First-principles data

Au1 In1 O1 (space group P-42m, tetragonal) by PBE+D4 -> D(E) averaged from about 0.4 eV below to about 0.4 eV above E_F 0.210 states/eV per atom
Bi1 Ga2 In1 O6 (space group P-3m1, trigonal) by DFT (PBEsol) -> CBM effective mass 0.24 m₀
Au1 Bi8 Pd1 (space group C222, orthorhombic), -2% equibiaxial strain in (100) by PET-OMat-S (machine-learned potential) -> atomic volume 28.9 A^3/atom
Cl2 Te1 (space group P4_2/mnm, tetragonal) by GLLB-SC -> CBM effective mass 0.76 m₀
antiperovskite Na3OI, -1.2% equibiaxial strain in (001) by DFT (PBE) -> crystal density 3.360 g/cm³, avg. NN distance r_NN 2.544 Å, shortest Na–neighbor distance in the first coordination shell 2.341 Å, longest Na bond length in the first coordination shell 2.389 Å, strain along the (001) plane normal 0.812 %
Co2Ni2GeSi3 (space group Pm), +1% uniaxial strain along [001] by DFT (PBE) -> D(E) averaged from about 0.2 eV below to about 0.2 eV above E_F 0.351 states/eV per atom
Ti3C2Ge MAX phase, -3% axial strain along [1-100] at fixed cross-section by PET-OMAD-S (machine-learned potential) -> elastic strain energy 11.43 meV per atom, stress along the uniaxial loading direction (positive for tension) -10.47 GPa
Se (space group P3_121, trigonal) by DFT-LDA -> atomic volume 22.9 A^3/atom; vs expt.: volume = 27.26 Å³/atom (diffraction)
C2 Nb1 Si1 (space group P-4m2, tetragonal) by DFT (PBE) -> atomic volume 12.5 A^3/atom
Co1 Fe1 Mn1 (space group P3m1, trigonal) by DFT (PBEsol) -> net spin moment 0.06 μB per atom
B3 Ga4 P7 (space group Cm, monoclinic), +3% [001] uniaxial strain by DFT (PBE) -> directionally averaged hole effective mass (harmonic mean) 0.276 m₀, elastic strain energy 9.720 meV per atom, stress along the uniaxial loading direction (positive for tension) 6.262 GPa
SiGe (space group Ama2), +0.8% uniaxial strain along [100] by PET-MAD-S 1.6 (machine-learned potential) -> lowest ω_opt(Γ) (< 0 if imaginary) 76.24 1/cm
B4 Co2 Mo1 (space group Immm, orthorhombic), -3% equibiaxial strain in (010) by r2SCAN meta-GGA -> D(E) averaged from about 0.2 eV below to about 0.2 eV above E_F 0.237 states/eV per atom
Bi1 Cs2 I6 Li1 (space group P4/mmm, tetragonal) by PET-OMat-S (machine-learned potential) -> formation enthalpy -1.13 eV atom⁻¹
β-BiI (space group C2/m), +3.6% biaxial strain in the (100) plane by PBE+D3(BJ) (remark: doubtful: the gap is so narrow that the bands may be inverted) -> CBM effective mass 0.11 m₀; vs expt.: BiI (C2/m): electron mass = 0.15 m_e (2.6e+18 carriers per cm³, in the basal plane, Shubnikov-de Haas cyclotron mass)
Cl3 In1, freestanding sheet, at the lattice parameters of InBr3 by DFT (PBE) -> EA 5.03 eV
ordered MnGa0.5Al0.5Pb (space group P4mm, tetragonal), at the lattice parameters of Mn2GaAlSn2 by r2SCAN meta-GGA -> net spin moment 1.09 μB per atom
cubic perovskite AgMgF3 by PET-MAD-S 1.6 (machine-learned potential) -> aggregate compressional wave velocity V_P 5.295 km s⁻¹, transverse acoustic velocity v_T in polycrystalline form 2.873 km s⁻¹, Debye temperature derived from elastic moduli 417.9 K
Cd2HgZnSe4 (space group Cm) by PET-OMat-S (machine-learned potential) -> bulk elastic modulus 46 GPa
C1 Hf3 N2 (space group C2/m, monoclinic) by rSCAN (remark: doubtful: it includes the strain energy of another functional's geometry) -> relative energy vs. the C2/m ordering with 50% heteroatomic pairs 9.093 meV per atom
Sb2Te3, sheet by DFT (PBEsol) (remark: doubtful) -> directionally averaged hole effective mass (harmonic mean) 0.711 m₀
N1 Si1 V2 (space group P4/mmm, tetragonal) by DFT (PBE) (remark: not the ground state) -> net spin moment 0.12 μB per atom
Cd5ZnS2Se4 (space group P3m1) by PET-OMat-S (machine-learned potential) (remark: without LO-TO splitting) -> maximum zone-center phonon frequency (no LO-TO splitting) 277 1/cm
MgPb4Se2Te3 (space group I-4m2) by DFT (PBEsol) -> crystal density 6.032 g/cm³, avg. NN distance r_NN 2.928 Å, lattice parameter along the a axis 5.129 Å, lattice parameter c 29.18 Å, mean distance between the lead site and the 4 closest atoms 3.078 Å